Formula, Symmetry, Functional, Result, measured
Zr6FeSi2, P-62m, r2SCAN, unscreened plasma energy of free electrons 2.86 eV; least unscreened plasma energy over polarisations 2.31 eV; lowest plasmon 17.02 eV; plasmonic quality −ε1/ε2 at 633 nm 0.04; sunlight absorbed by an opaque piece 42 %; daylight through a 10 nm film 24 %, -
CsNa2BSe3, Pmmn, r²SCAN+rVV10, volume 28 Å³ per atom, -
BiTi2Se6, C2/m, r²SCAN+rVV10, absorption of a small sphere in water (400 to 700 nm) 14 μm²/μm³; absorption of a small sphere in water (700 to 1350 nm) 4.9 μm²/μm³, -
Sr2InRuO6, C2/m, r2SCAN, energy above hull 0.0 meV/atom; cohesive energy 5.15 eV/atom; density 6.21 g/cm³, -
Rh5Ir, Amm2, r2SCAN, mean Bader basin volume (Rh) 13.6 Å³; mean Bader basin volume (Ir) 15.1 Å³, -
Fe7O8, P-1, r²SCAN+U, electron density of states mass 8.9 m_e; effective density of conduction states at 300 K 6.7e+20 per cm³; distance to the next conduction band of its spin 0.00 eV; distance to the conduction bottom of the other spin 0.41 eV; hole mass 7.7 m_e; hole density of states mass 5.2 m_e, -
gallium(III) phosphate (GaPO4), I-4, r2SCAN, volume 15 Å³ per atom, "GaPO4 (P3121): volume = 12.60 Å³/atom (173 K, diffraction)"
HfFeSi2, Pnma, r2SCAN, interband ε2 (3 eV) 18; interband ε2 (5 eV) 15, -
Li6CdPb, R-3m, r2SCAN, absorption of a small sphere in water (400 to 700 nm) 33 μm²/μm³; absorption of a small sphere in water (700 to 1350 nm) 4.7 μm²/μm³, -
AgBi2ScS5, Cmc21, r²SCAN + spin-orbit coupling, valence spin splitting 0.00 meV; conduction spin splitting 72 meV; conduction spin splitting coefficient α 0.78 eV Å, -
Nb4GeC2P, P-6m2, r2SCAN, shear modulus 121 GPa; Young's modulus 305 GPa; Poisson ratio 0.27; density 7.40 g/cm³; hydrostatic bulk modulus 218 GPa; universal anisotropy index 0.70, -
NaCdZn2F8, I-4, r2SCAN, formation energy -2.4 eV per atom, -